Computed values

- Ti5Si3 (space group P63/mcm), Ag substituting for Ti (8-fold site), 1 in 30: DFT-PBEsol DOS near EF (about ±0.4 eV) 0.720 states/eV per atom
- L12 CoPt3, Mg incorporated on the Pt sublattice (Mg_{Pt}), site fraction 1/24: DFT-HSE06 DOS near EF (about ±0.4 eV) 0.519 states/eV per atom, spin polarization near EF -7.82 %, highest spin moment of any atom 2.498 μB
- cubic ScWCr4 (space group F-43m): r2SCAN+rVV10 DOS near EF (about ±0.4 eV) 0.632 states/eV per atom
- orthorhombic TaNb15 (space group Cmmm), neutral Ta on the Nb site (Ta_{Nb}) (site 2 of 7), simulation box of 32 atoms: r2SCAN+SOC DOS near EF (about ±0.4 eV) 1.383 states/eV per atom
- hexagonal Zr5CuSb3 (space group P63/mcm), Au incorporated on the Cu sublattice (Au_{Cu}), site fraction 1/4: DFT-r2SCAN DOS near EF (about ±0.4 eV) 0.542 states/eV per atom
- monoclinic YNi11Si (space group C2/m), neutral Si on the Ni site (Si_{Ni}) (next to 8 Ni and 2 Si), simulation box of 26 atoms: DFT-r2SCAN DOS near EF (about ±0.4 eV) 1.001 states/eV per atom, spin polarization near EF -48.41 %, total spin moment ms of the cell 7.328 μB, highest spin moment of any atom 0.637 μB
- L10 NiPt (space group P4/mmm): DFT-r2SCAN DOS near EF (about ±0.4 eV) 1.040 states/eV per atom, spin polarization near EF -59.35 %, highest spin moment of any atom 0.961 μB [lab value: Ni0.5Pt0.5 (alloy, Fm-3m): ordered moment = 0.28 μB (for Ni, magnetic diffuse neutron scattering)]
- hexagonal Mn5Si3 (space group P63/mcm): DFT-PBEsol DOS near EF (about ±0.4 eV) 1.169 states/eV per atom
- hexagonal MnWN2 (space group P63/mmc), Sb incorporated on the W sublattice (Sb_{W}), site fraction 1/8: r2SCAN-L DOS near EF (about ±0.4 eV) 0.431 states/eV per atom, spin polarization near EF -29.52 %, highest spin moment of any atom 2.456 μB
- orthorhombic La4SbSe2S (space group Imma): optPBE-vdW DOS near EF (about ±0.4 eV) 0.585 states/eV per atom
- tetragonal Y2MnPt3Si4 (space group P-4m2), Mo incorporated on the Mn sublattice (Mo_{Mn}), site fraction 1/4: r2SCAN+rVV10 DOS near EF (about ±0.4 eV) 0.363 states/eV per atom, spin polarization near EF -0.91 %, total spin moment ms of the cell 10.13 μB, highest spin moment of any atom 3.571 μB
- orthorhombic La2AlSi (space group Pmc21), neutral missing Al atom (V_{Al}), simulation box of 32 atoms: HISS DOS near EF (about ±0.4 eV) 0.728 states/eV per atom
- monoclinic RuIr (space group Cm), Au incorporated on the Ru sublattice (Au_{Ru}) (site 5 of 5), site fraction 1/15: DFT (LDA) DOS near EF (about ±0.4 eV) 0.976 states/eV per atom
- orthorhombic Si2GeSn (space group Pmm2), Bi incorporated on the Sn sublattice (Bi_{Sn}) (next to 2 Ge and 2 Sn), site fraction 1/8: DFT-r2SCAN DOS near EF (about ±0.4 eV) 0.171 states/eV per atom
- orthorhombic Sr4Pd8BiSb3 (space group Fmm2): DFT-r2SCAN DOS near EF (about ±0.4 eV) 0.416 states/eV per atom, energy of mixing ΔE_mix (reference states: SrPd2Bi and SrPd2Sb, both in space group Pmmn) 0.347 meV/atom
- orthorhombic Fe8Co6MnNi (space group Fmmm): DFT-r2SCAN DOS near EF (about ±0.4 eV) 0.530 states/eV per atom, spin polarization near EF -45.63 %, highest spin moment of any atom 3.034 μB, energy of mixing ΔE_mix (reference states: Fe4Co3Ni and Fe4Co3Mn, both in space group Pmmm) -12.84 meV/atom
- trigonal SrAlSi2 (space group P-3m1), Sn incorporated on the Al sublattice (Sn_{Al}), 12.5% Sn doping: r2SCAN+D3(BJ)-ATM DOS near EF (about ±0.4 eV) 0.181 states/eV per atom
- rhombohedral Mg3Rh3Bi (space group R-3m), neutral Bi on the Mg site (Bi_{Mg}), simulation box of 28 atoms: OFR2 DOS near EF (about ±0.4 eV) 0.498 states/eV per atom
- orthorhombic Sc5Fe2Cu (space group Fmmm), neutral missing Fe atom (V_{Fe}), simulation box of 32 atoms: DFT-r2SCAN DOS near EF (about ±0.4 eV) 1.011 states/eV per atom
- monoclinic Hf3VS8 (space group P2/m), neutral missing S atom (Va_{S}) (site 2 of 4), simulation box of 24 atoms: HSE06+D3(BJ) DOS near EF (about ±0.4 eV) 0.182 states/eV per atom, spin polarization near EF 46.17 %, total spin moment ms of the cell 3.973 μB, highest spin moment of any atom 1.730 μB
- orthorhombic MoRh2 (space group Pnma), Pt incorporated on the Rh sublattice (Pt_{Rh}) (site 1 of 2), site fraction 1/16: DFT-r2SCAN DOS near EF (about ±0.4 eV) 0.671 states/eV per atom
- monoclinic HfTi2Te4Se2 (space group C2/c): HSE06+D3(BJ) DOS near EF (about ±0.4 eV) 0.228 states/eV per atom
- cubic Ti4Cu2O (space group Fd-3m), Co incorporated on the Cu sublattice (Co_{Cu}), site fraction 1/8: DFT-PBEsol DOS near EF (about ±0.4 eV) 0.929 states/eV per atom, total spin moment ms of the cell 0.000 μB, highest spin moment of any atom 0.000 μB
- orthorhombic HfTl2Ga (space group Fmmm): rev-vdW-DF2 DOS near EF (about ±0.4 eV) 0.390 states/eV per atom
- hexagonal CaHf3N4 (space group P63/mmc), neutral Hf self-interstitial (Hf_{i}), simulation box of 48 atoms: DFT-r2SCAN DOS near EF (about ±0.4 eV) 0.240 states/eV per atom
- CaCoPdGe2 (space group I-4m2), neutral Pd-on-Co antisite, 25-atom cell: DFT-PBEsol DOS near EF (about ±0.4 eV) 0.608 states/eV per atom, spin polarization near EF 0.54 %, total spin moment ms of the cell 2.835 μB, highest spin moment of any atom 0.617 μB
- monoclinic BaAu3TlIn2 (space group Pm): r2SCAN+D3(BJ)-ATM DOS near EF (about ±0.4 eV) 0.368 states/eV per atom, energy of mixing ΔE_mix (reference states: BaAu3In3 and BaAu3Tl3, both in space group Pmmn) 2.209 meV/atom
- Zr5Ir3 (space group P63/mcm): DFT-HSE06 DOS near EF (about ±0.4 eV) 0.716 states/eV per atom
- tetragonal Ag3Cu (space group P4/nmm), Au incorporated on the Cu sublattice (Au_{Cu}), 25% Au doping: TPSS DOS near EF (about ±0.4 eV) 0.277 states/eV per atom
- tetragonal Zr4NiGa (space group I422), neutral Ni on the Zr site (Ni_{Zr}), simulation box of 24 atoms: DFT-PBEsol DOS near EF (about ±0.4 eV) 1.086 states/eV per atom
- La2Rh4ZnGe3 (space group P-4m2): BEEF-vdW DOS near EF (about ±0.4 eV) 0.632 states/eV per atom
- TaW4S9Te (space group R3m), neutral Te-on-W antisite (site 1 of 4), 45-atom cell: rVV10 DOS near EF (about ±0.4 eV) 0.226 states/eV per atom